Formula	Space group	System	Theory	Remark	Result	experiment
Hf3NbN4	C2/c	-	PET-OMat-S (machine-learned potential)	-	isotropic shear modulus μ (Hill approximation) 92.00 GPa; modulus of elasticity (Hill average) 246.7 GPa; ω_max(Γ) of the simulation cell 533.3 cm⁻¹; energy relative to the Pmmm ordering -14.93 meV/atom; VRH Poisson's ratio 0.341; polycrystalline longitudinal sound velocity 5.556 km s⁻¹	-
NaAcFeH6	P3m1	-	PET-OMat-S (machine-learned potential)	-	isotropic shear modulus μ (Hill approximation) 26.63 GPa; modulus of elasticity (Hill average) 67.32 GPa; second-order elastic constant C11 120.8 GPa; second-order elastic constant C12 33.80 GPa; second-order elastic constant C13 7.38 GPa; second-order elastic constant C33 97.07 GPa	-
BaAl2Fe2O7	P63/m	at 4.5 GPa	r2SCAN meta-GGA	-	isotropic shear modulus μ (Hill approximation) 73.80 GPa; modulus of elasticity (Hill average) 193.4 GPa; second-order elastic constant C11 261.2 GPa; second-order elastic constant C12 134.5 GPa; second-order elastic constant C13 104.2 GPa; second-order elastic constant C33 321.6 GPa	-
Cs3KRb2O6	Imm2	-	SevenNet-l3i5 (machine-learned potential)	-	isotropic shear modulus μ (Hill approximation) 6.05 GPa; modulus of elasticity (Hill average) 16.22 GPa; VRH Poisson's ratio 0.341; polycrystalline longitudinal sound velocity 2.545 km s⁻¹; aggregate shear-wave velocity VS 1.251 km s⁻¹; Debye characteristic temperature from elastic data 142.6 K	-
HfRuFeGe	F-43m	-	MACE-MPA-0 (machine-learned potential)	-	isotropic shear modulus μ (Hill approximation) 93.70 GPa; modulus of elasticity (Hill average) 245.7 GPa; second-order elastic constant C11 337.8 GPa; second-order elastic constant C12 156.5 GPa; second-order elastic constant C44 95.78 GPa; VRH Poisson's ratio 0.311	-
GdKSe2	R-3m	-	MACE-MPA-0 (machine-learned potential)	-	isotropic shear modulus μ (Hill approximation) 21.27 GPa; modulus of elasticity (Hill average) 52.37 GPa; second-order elastic constant C11 72.69 GPa; second-order elastic constant C12 17.21 GPa; second-order elastic constant C13 16.95 GPa; second-order elastic constant C33 49.42 GPa	-
Ba2SBr2	R-3m	cell parameters taken from Pb2SBr2	rev-vdW-DF2	-	isotropic shear modulus μ (Hill approximation) 13.56 GPa; modulus of elasticity (Hill average) 37.29 GPa; second-order elastic constant C11 69.03 GPa; second-order elastic constant C12 33.98 GPa; second-order elastic constant C13 43.62 GPa	-
Sc3YSe3S3	R3	-	MACE-MPA-0 (machine-learned potential)	-	isotropic shear modulus μ (Hill approximation) 28.81 GPa; modulus of elasticity (Hill average) 75.43 GPa; second-order elastic constant C11 100.8 GPa; second-order elastic constant C12 50.64 GPa; second-order elastic constant C13 46.72 GPa; second-order elastic constant C33 102.7 GPa	-
AgZnInSe3	Cm	-	DFT (PBEsol)	-	isotropic shear modulus μ (Hill approximation) 18.13 GPa; modulus of elasticity (Hill average) 49.16 GPa; VRH Poisson's ratio 0.356; polycrystalline longitudinal sound velocity 3.778 km s⁻¹; aggregate shear-wave velocity VS 1.787 km s⁻¹; Debye characteristic temperature from elastic data 203.1 K	-
TaSbO5	Pmc21	-	PET-OMat-S (machine-learned potential)	doubtful	isotropic shear modulus μ (Hill approximation) 71.30 GPa; modulus of elasticity (Hill average) 189.1 GPa; VRH Poisson's ratio 0.326; polycrystalline longitudinal sound velocity 6.555 km s⁻¹; aggregate shear-wave velocity VS 3.333 km s⁻¹; Debye characteristic temperature from elastic data 459.8 K	-
ScInAlN3	P3m1	-	SevenNet-l3i5 (machine-learned potential)	-	isotropic shear modulus μ (Hill approximation) 54.52 GPa; modulus of elasticity (Hill average) 145.7 GPa; second-order elastic constant C11 237.5 GPa; second-order elastic constant C12 116.7 GPa; second-order elastic constant C13 110.0 GPa; second-order elastic constant C33 194.0 GPa	-
Li2MgI4	Cmmm	-	PET-OMAD-S+D3(BJ) (machine-learned potential)	-	isotropic shear modulus μ (Hill approximation) 15.80 GPa; modulus of elasticity (Hill average) 38.58 GPa; VRH Poisson's ratio 0.221; polycrystalline longitudinal sound velocity 3.032 km s⁻¹; aggregate shear-wave velocity VS 1.815 km s⁻¹; Debye characteristic temperature from elastic data 199.3 K	-
CaAl2As2	P63/mmc	on the lattice of CaTl2As2	PET-OMat-S (machine-learned potential)	-	isotropic shear modulus μ (Hill approximation) 22.98 GPa; modulus of elasticity (Hill average) 49.37 GPa; second-order elastic constant C11 52.58 GPa; second-order elastic constant C12 4.28 GPa; second-order elastic constant C13 1.07 GPa; second-order elastic constant C33 55.99 GPa	-
CdZrN2	I41/amd	on the lattice of MgZrN2	PET-MAD-S 1.6 (machine-learned potential)	-	isotropic shear modulus μ (Hill approximation) 117.9 GPa; modulus of elasticity (Hill average) 310.6 GPa; second-order elastic constant C11 544.1 GPa; second-order elastic constant C12 188.9 GPa; second-order elastic constant C13 178.9 GPa; second-order elastic constant C33 396.7 GPa	-
IrCo2Ni	I4/mmm	-	PET-OMat-S (machine-learned potential)	-	isotropic shear modulus μ (Hill approximation) 105.4 GPa; modulus of elasticity (Hill average) 245.7 GPa; second-order elastic constant C11 208.3 GPa; second-order elastic constant C12 76.01 GPa; second-order elastic constant C13 80.27 GPa; second-order elastic constant C33 213.5 GPa	-
Ge5Si5C2	Cm	-	PET-OMat-S (machine-learned potential)	-	isotropic shear modulus μ (Hill approximation) 53.15 GPa; modulus of elasticity (Hill average) 132.8 GPa; VRH Poisson's ratio 0.249; theoretical Vickers hardness (Hv, empirical model) 8.025 GPa; polycrystalline longitudinal sound velocity 6.241 km s⁻¹; aggregate shear-wave velocity VS 3.606 km s⁻¹	-
VMoPt14	Imm2	-	PET-OMat-S (machine-learned potential)	-	isotropic shear modulus μ (Hill approximation) 50.51 GPa; modulus of elasticity (Hill average) 141.5 GPa; VRH Poisson's ratio 0.400; polycrystalline longitudinal sound velocity 3.972 km s⁻¹; aggregate shear-wave velocity VS 1.620 km s⁻¹; Debye characteristic temperature from elastic data 218.9 K	-
Mo2WCo5Ni4	Pmm2	-	SevenNet-l3i5 (machine-learned potential)	-	isotropic shear modulus μ (Hill approximation) 103.8 GPa; modulus of elasticity (Hill average) 276.5 GPa; VRH Poisson's ratio 0.332; polycrystalline longitudinal sound velocity 6.220 km s⁻¹; aggregate shear-wave velocity VS 3.121 km s⁻¹; Debye characteristic temperature from elastic data 458.4 K	-
YCoZn4	F-43m	-	MACE-MPA-0 (machine-learned potential)	-	isotropic shear modulus μ (Hill approximation) 48.03 GPa; modulus of elasticity (Hill average) 124.8 GPa; second-order elastic constant C11 154.6 GPa; second-order elastic constant C12 78.11 GPa; second-order elastic constant C44 55.92 GPa; VRH Poisson's ratio 0.299	-
ScRuSn5	P4/mmm	-	PET-OMat-S (machine-learned potential)	-	isotropic shear modulus μ (Hill approximation) 9.38 GPa; modulus of elasticity (Hill average) 26.93 GPa; second-order elastic constant C11 91.64 GPa; second-order elastic constant C12 73.25 GPa; second-order elastic constant C13 63.75 GPa; second-order elastic constant C33 67.66 GPa	-
PbSnTe2	P4/mmm	-	GAM	-	isotropic shear modulus μ (Hill approximation) 20.85 GPa; modulus of elasticity (Hill average) 50.90 GPa; second-order elastic constant C11 56.33 GPa; second-order elastic constant C12 26.34 GPa; second-order elastic constant C13 7.93 GPa	-
Gd2HfN2S2	I4/mmm	-	MACE-MPA-0 (machine-learned potential)	-	isotropic shear modulus μ (Hill approximation) 74.75 GPa; modulus of elasticity (Hill average) 189.2 GPa; second-order elastic constant C11 275.3 GPa; second-order elastic constant C12 79.13 GPa; second-order elastic constant C13 62.24 GPa; second-order elastic constant C33 255.2 GPa	-
TiPdAu6	C2/m	-	EAM (force field)	-	isotropic shear modulus μ (Hill approximation) 28.71 GPa; modulus of elasticity (Hill average) 81.18 GPa; VRH Poisson's ratio 0.414; polycrystalline longitudinal sound velocity 3.458 km s⁻¹; aggregate shear-wave velocity VS 1.325 km s⁻¹; Debye characteristic temperature from elastic data 174.1 K	-
SnGe3Te4	Pmmm	-	DFT (PBEsol)	-	isotropic shear modulus μ (Hill approximation) 39.52 GPa; modulus of elasticity (Hill average) 95.00 GPa; VRH Poisson's ratio 0.202; polycrystalline longitudinal sound velocity 4.028 km s⁻¹; aggregate shear-wave velocity VS 2.462 km s⁻¹; Debye characteristic temperature from elastic data 269.9 K	Ge0.75Sn0.25Te (alloy, R3m): longitudinal speed of sound 3 km/s (resonant ultrasound spectroscopy), transverse speed of sound 1.6 km/s (resonant ultrasound spectroscopy); SnGe3Te4 (alloy, R3m): shear modulus 16.5 GPa (resonant ultrasound spectroscopy at room temperature), Young's modulus 42.9 GPa (resonant ultrasound spectroscopy at room temperature), Poisson's ratio 0.29 (resonant ultrasound spectroscopy at room temperature)
Hf5Ga2N3	R-3m	-	PET-MAD-S 1.6 (machine-learned potential)	-	isotropic shear modulus μ (Hill approximation) 112.0 GPa; modulus of elasticity (Hill average) 275.0 GPa; second-order elastic constant C11 305.2 GPa; second-order elastic constant C12 91.08 GPa; second-order elastic constant C13 107.1 GPa; second-order elastic constant C33 291.6 GPa	-
RbAgC2	P42/mmc	-	DFT (PBEsol)	-	isotropic shear modulus μ (Hill approximation) 12.49 GPa; modulus of elasticity (Hill average) 32.43 GPa; second-order elastic constant C11 163.1 GPa; second-order elastic constant C12 4.56 GPa; second-order elastic constant C13 6.30 GPa	-
LuGaF6	R-3	-	DFT (PBEsol)	-	isotropic shear modulus μ (Hill approximation) 23.56 GPa; modulus of elasticity (Hill average) 41.61 GPa; second-order elastic constant C11 40.09 GPa; second-order elastic constant C12 -24.80 GPa; second-order elastic constant C13 10.10 GPa	-
CdGeCl6	R-3	cell parameters taken from CdSnCl6	r2SCAN meta-GGA	-	isotropic shear modulus μ (Hill approximation) 12.72 GPa; modulus of elasticity (Hill average) 30.95 GPa; second-order elastic constant C11 30.42 GPa; second-order elastic constant C12 5.35 GPa; second-order elastic constant C13 12.65 GPa	-
wurtzite ZnTe	P63mc	-	Stillinger-Weber (force field)	-	isotropic shear modulus μ (Hill approximation) 20.11 GPa; modulus of elasticity (Hill average) 53.35 GPa; second-order elastic constant C11 79.43 GPa; second-order elastic constant C12 38.49 GPa; second-order elastic constant C13 35.94 GPa; second-order elastic constant C33 81.79 GPa	ZnTe (F-43m): shear modulus 23.5 GPa, Young's modulus 61.1 GPa
NaCdInCl6	P312	-	DFT (PBEsol)	-	isotropic shear modulus μ (Hill approximation) 8.75 GPa; modulus of elasticity (Hill average) 23.13 GPa; second-order elastic constant C11 43.89 GPa; second-order elastic constant C12 23.45 GPa; second-order elastic constant C13 12.66 GPa	-
Ti6IrS2	P-62m	-	PET-OMat-S (machine-learned potential)	-	isotropic shear modulus μ (Hill approximation) 59.20 GPa; modulus of elasticity (Hill average) 156.1 GPa; second-order elastic constant C11 225.1 GPa; second-order elastic constant C12 110.5 GPa; second-order elastic constant C13 105.5 GPa; second-order elastic constant C33 199.8 GPa	-
KAgH3	I4/mmm	-	DFT (PBEsol)	-	isotropic shear modulus μ (Hill approximation) 15.44 GPa; modulus of elasticity (Hill average) 36.58 GPa; second-order elastic constant C11 56.19 GPa; second-order elastic constant C12 5.24 GPa; second-order elastic constant C13 7.78 GPa; second-order elastic constant C33 27.86 GPa	-